Computed values

tetragonal CaAu2AlSi (space group I-4m2, no. 119) by r2SCAN → calculated band gap 0.00 eV
KMn(CN)3 (space group P21/c) by r2SCAN → volume 15.7 Å³ per atom [observed: volume = 16.45 Å³/atom (293 K, diffraction)]